DFT results

We ran SevenNet-l3i5 (machine-learned potential) on SnB₂O₃Br₂ [P31m, No. 157] (remark: doubtful: it includes the strain energy of another functional's geometry) and found that its formation energy is -1.38 eV/atom.
We ran TM on PdAuAgIn [I4̄m2, No. 119] and found that its formation energy is -0.30 eV/atom.
In experiments on SrTe (Fm-3m), the smallest direct gap is 3.6 eV (optical spectroscopy). When SrTe [P63/mmc] is calculated with r2SCAN meta-GGA, the calculated smallest direct gap is 2.506 eV.
When IrCu₂Al₄ [Cmmm, No. 65] is calculated with HSE06 hybrid DFT, the density of states within about 0.2 eV of the Fermi level is 0.186 states/eV per atom.
When SrTiCl₆ [R3̄m, No. 166] is calculated with PET-MAD-S 1.6 (machine-learned potential) (remark: without LO-TO splitting), the highest zone-center phonon frequency is 341 cm-1.
We ran GGA-PBEsol on Mg₃ZnSe₂Te₂ [C2, No. 5] and found that its mean electron effective mass is 0.15 m_e.
We ran PET-MAD-S 1.6 (machine-learned potential) on Pb2HgSe2Te [P-3m1] (remark: without LO-TO splitting) and found that its highest zone-center phonon frequency is 138 cm-1.
We ran HSE06 hybrid DFT on MgGa₂Se₄ [P4̄2m, No. 111] and found that its lowest optical phonon at the zone centre (negative if imaginary) is 82.02 cm⁻¹.
When RaAg₂Cl₆ [Immm, No. 71] is calculated with r2SCAN meta-GGA (remark: without LO-TO splitting), the highest zone-center phonon frequency is 309 cm-1.
When Ta2CdC [P63/mmc] is calculated with rev-vdW-DF2, the volume is 15.4 Å³/atom.
We ran PET-MAD-S 1.6 (machine-learned potential) on CdHf3N4 [Pm-3m] and found that its longitudinal speed of sound in a polycrystal is 5.897 km/s, its transverse speed of sound in a polycrystal is 3.407 km/s and its elastic Debye temperature is 493.4 K.
We ran GGA-PBEsol on YSc₃C₂Se₂ [P3m1, No. 156] and found that its formation energy is -1.22 eV/atom.
In the lab, Al4SiC4 (P63mc) shows a band gap of 2.4 eV (hexagonal, single crystal, UV-Vis-NIR transmittance). We ran HSE06 hybrid DFT on α-Al₄SiC₄ and found that its calculated band gap is 1.93 eV.
When CaAu₂Ga₃ [P6/mmm, No. 191] is calculated with GGA-PBEsol, the resistivity times mean free path, ρλ (along c) is 11.93 10⁻¹⁶ Ω m².
When Li5Br4F [R-3m] is calculated with PET-MAD-S 1.6 (machine-learned potential) (remark: doubtful: the cell is unstable against strain in DFT), the elastic constant C11 is 8.05 GPa, the elastic constant C12 is 75.06 GPa, the elastic constant C13 is 16.86 GPa, the elastic constant C33 is 54.94 GPa and the elastic constant C44 is 14.17 GPa.
When Cd₂OS [Cm, No. 8] is calculated with HSE06 hybrid DFT, the calculated band gap is 1.21 eV.
When Lu₃ScS₈ [P1, No. 1] is calculated with AM05 (remark: doubtful: it includes the strain energy of another functional's geometry), the formation energy is -1.57 eV/atom.
Experimentally, unstrained SiO2 (amorphous, fused quartz) has a static permittivity of 3.9 (at 1 MHz). We ran GGA-PBEsol on SiO₂ [P2₁/c, No. 14] (-1.5% biaxial strain in the (100) plane) and found that its static dielectric constant is 4.1.
We ran GGA-PBEsol on cubic perovskite BaSiO3 [Pm-3m] and found that its shear modulus (Hill average) is 135.6 GPa, its Young's modulus (Hill average) is 332.1 GPa, its elastic constant C11 is 289.3 GPa, its elastic constant C12 is 156.4 GPa and its elastic constant C44 is 217.8 GPa.
We ran r2SCAN meta-GGA on Au2SnSb [R-3m] (+1.5% biaxial strain in the (11-20) plane, other dimensions held) and found that its mean distance to the nearest neighbour is 2.868 Å, its shortest distance from Sb to its first shell of neighbours is 2.867 Å and its longest distance from Sb to its first shell of neighbours is 2.885 Å.
We ran AM05 on NbMn [Pm3̄m, No. 221] and found that its density of states within about 0.2 eV of the Fermi level is 0.346 states/eV per atom and its mean Fermi velocity is 6.142 10⁵ m/s.
We ran GGA-PBEsol on In₂Ga₃As₂Sb₃ [R3m, No. 160] (-1% biaxial strain in the (10-10) plane) and found that its volume is 28.1 Å³/atom.
When Ta₅Sn [Cmmm, No. 65] is calculated with GGA-PBEsol, the bulk modulus is 196 GPa.
We ran r2SCAN meta-GGA on InAl₄N₂P₃ [R3m, No. 160] (+2% biaxial strain in the (10-10) plane) and found that its lowest optical phonon at the zone centre (negative if imaginary) is 62.00 cm⁻¹.
When CuF₃ [C2/m, No. 12] is calculated with PBEsol+SOC, the largest spin moment on one atom is 1.044 μB and the largest orbital moment on one atom, in size is 0.088 μB.
When CaAgGa₂Si [Imm2, No. 44] is calculated with r2SCAN meta-GGA, the electron-phonon coupling constant λ is 0.361 and the electrons' mean free path at 300 K is 12.74 nm.
When Ga₃NAs₂ [P3m1, No. 156] (+2.4% biaxial strain in the (10-10) plane) is calculated with GGA-PBEsol, the density of states within about 0.2 eV of the Fermi level is 0.107 states/eV per atom, the energy relative to the unstrained cell is 10.04 meV/atom and the mean in-plane stress, positive in tension is 3.555 GPa.
When Zn₂CdSe₃ [Cmc2₁, No. 36] is calculated with HSE06 hybrid DFT (remark: doubtful: it includes the strain energy of another functional's geometry), the energy of mixing from CdSe and ZnSe in the P63mc structure is 3.851 meV/atom.
When NaCu₂VSe₄ [P4̄2m, No. 111] is calculated with GGA-PBEsol, the lowest optical phonon at the zone centre (negative if imaginary) is 61.49 cm⁻¹.
When Mg₂TeSe [P4/mmm, No. 123] (1 + 1 superlattice) is calculated with MS-PBEl, the mean electron effective mass is 0.25 m_e.
When Hf₂RuCu [Fm3̄m, No. 225] is calculated with HSE06 hybrid DFT, the elastic constant C44 is 74.51 GPa, the Poisson's ratio (Hill average) is 0.347, the longitudinal speed of sound in a polycrystal is 4.387 km/s, the transverse speed of sound in a polycrystal is 2.123 km/s and the elastic Debye temperature is 276.2 K.
We ran r2SCAN+D3(BJ) on 1T-HfSe₂ [P3̄m1, No. 164] and found that its volume is 25.1 Å³/atom.